crystal  space group  experimental value  theory  result
YbNb(BO3)2  R-3  -  DFT (r2SCAN)  per-atom electron population of the occupied Yb(5d) states 0.9; occupied Yb 5d band center relative to the Fermi level -6.82 eV; per-atom electron population of the occupied Yb(4f) states 13.5; occupied Yb 4f band center relative to the Fermi level -0.89 eV; per-atom electron population of the occupied Nb(4d) states 2.9; occupied Nb 4d band center relative to the Fermi level -4.43 eV
ZnB3O4(OH)3  P21/c  -  DFT (r2SCAN)  calculated smallest direct gap 5.55 eV
Ca3Pd2Ga9  Immm  -  DFT (r2SCAN)  N(EF) 0.27 per eV per atom
K5SrTaP4  Cc  -  r²SCAN+rVV10  calculated smallest direct gap 1.60 eV; calculated Eg (with SOC) 1.55 eV
La6SbAs3P2  C2/m  -  r²SCAN+rVV10  ratio of absorption cross-section to particle volume for a small sphere suspended in water at wavelengths of 400 to 700 nm 10 μm²/μm³; ratio of absorption cross-section to particle volume for a small sphere suspended in water at wavelengths of 700 to 1350 nm 4.8 μm²/μm³
KZnSeF  P63mc  -  DFT (r2SCAN)  mean atomic volume 22.2 Å³/atom
La3Cd2As6  C2/m  -  DFT (r2SCAN)  second-order elastic constant C11 113 GPa; second-order elastic constant C12 44.5 GPa; second-order elastic constant C13 42.9 GPa; second-order elastic constant C22 143 GPa; second-order elastic constant C23 33.1 GPa; second-order elastic constant C33 138 GPa
Ba2NiNbO6  Fm-3m  -  r²SCAN+U  compression modulus 139 GPa
VPt2Ag  P4/mmm  -  DFT (r2SCAN)  reflectivity for light of wavelength 450 nm 61 %; reflectivity for light of wavelength 550 nm 65 %; reflectivity for light of wavelength 633 nm 62 %; reflectivity for light of wavelength 650 nm 61 %
AgAu4Zn2  I4/mmm  -  DFT (r2SCAN)  N_4d(EF) of Ag in states/(eV·Ag atom) 0.050; N_5d(EF) of Au in states/(eV·Au atom) 0.11; N_3d(EF) of Zn in states/(eV·Zn atom) 0.003
YPd5Al2  I4/mmm  -  DFT (r2SCAN)  Re(ε) at 633 nm 2.2; imaginary part of the dielectric function at 633 nm 15
CaNiSi  P4/nmm  -  DFT (r2SCAN)  enthalpy of formation -0.58 eV/atom
ordered Rb0.5Na0.5BBr4  R-3  -  r²SCAN+rVV10  electron density-of-states effective mass 3.6 m0; NC (300 K) 1.7e+20 cm^-3; CB1–CB2 separation 0.00 eV; hole effective mass mh* 5.5 m0; effective hole mass for density of states calculations 14 m0; effective density of states in the valence band at room temperature 1.3e+21 cm^-3
Rh2SiSb  P21/m  -  DFT (r2SCAN)  principal EFG component Vzz at the Si site -2.46 ×10²¹ V/m²; quadrupole asymmetry parameter for silicon 0.93; principal EFG component Vzz at the Sb site -12.9 ×10²¹ V/m²; quadrupole asymmetry parameter for antimony 0.99; abs(CQ) for Sb 169 MHz; maximum antimony nuclear quadrupole resonance (NQR) frequency 44.8 MHz
La3ZnN  Pm-3m  -  r²SCAN+rVV10  ωp 4.43 eV; vF,rms 4.99 ×10⁵ m/s; bulk resistivity × electron mean free path 13.0 ×10⁻¹⁶ Ω m²
C6H6CuIN2O  P21/c  volume = 12.84 Å³/atom (173 K, diffraction)  r²SCAN+rVV10  mean atomic volume 12.1 Å³/atom
FrH2I  Pmmn  -  hybrid DFT (HSE06)  calculated E_gap 5.28 eV
HfZr2CoRh2Al3  Amm2  -  DFT (r2SCAN)  ωp 2.66 eV; vF,rms 3.04 ×10⁵ m/s; bulk resistivity × electron mean free path 24.4 ×10⁻¹⁶ Ω m²; smallest principal plasma frequency 1.97 eV; largest principal value of ωp 3.49 eV; electrical resistivity times electron mean free path (ρ·λ) for transport along the best axis 17.2 ×10⁻¹⁶ Ω m²
Y12MgCo6  Im-3  -  DFT (r2SCAN)  N_4d(EF) of Y in states/(eV·Y atom) 1.00; N_3d(EF) of Co in states/(eV·Co atom) 0.69
Ti3Cu4Ga4  Immm  -  DFT (r2SCAN)  N(EF) 0.45 per eV per atom
CaSe  P63/mmc  CaSe (B1, Fm-3m): refractive index = 2.274 (at 589 nm)  r²SCAN+rVV10 shifted to the HSE06 gap  ordinary refractive index at 589 nm 2.32; refractive index along the c axis at 589 nm 2.35
Ag3NiCl6  R-3  -  r²SCAN+U  mean atomic volume 22.2 Å³/atom
BaZnH4  I41/amd  -  DFT (r2SCAN)  m* of holes parallel to the (001) plane 0.63 m0; mh* (∥ c) 1.0 m0
La4Ga3  R-3m  -  DFT (r2SCAN)  Re(ε) at 633 nm -3.4; imaginary part of the dielectric function at 633 nm 20